Simulation summary

Crystal; Symmetry; System; Method; Mean atomic volume [A^3/atom]; experiment
fluorite-type PtGa2; Fm-3m, cubic; (110) plane strained biaxially by -2%; PET-MAD-S 1.6 (machine-learned potential); 17; unstrained PtGa2 (Fm-3m): volume 17.21 Å³/atom (diffraction)
antifluorite dilithium telluride; Fm-3m, cubic; uniaxially strained by +2.4% along [111]; GGA-PBE; 23; unstrained Li2Te (Fm-3m): volume 22.93 Å³/atom (diffraction)
rock-salt CsBr; Fm-3m; -; GGA-PBE; 50; -
IrO2; P42/mnm; at 3 GPa; GGA-PBE; 11; IrO2 (P42/mnm) at ambient pressure: volume 10.68 Å³/atom (diffraction)
NiAs-type nickel monotelluride; -; -; GGA-PBE; 19; volume 18.45 Å³/atom (diffraction)
ordered Zn0.5Cd0.5Te; P-4m2, tetragonal; -; PET-OMAD-S (machine-learned potential); 31; -
ordered In0.5Ga0.5N; R-3m, rhombohedral; uniaxially strained by +2% along [0001]; SevenNet-l3i5 (machine-learned potential); 12; -
hR3-calcium disilicide; -; -; rev-vdW-DF2; 22; CaSi2 (P-3m1): volume 22.25 Å³/atom (diffraction)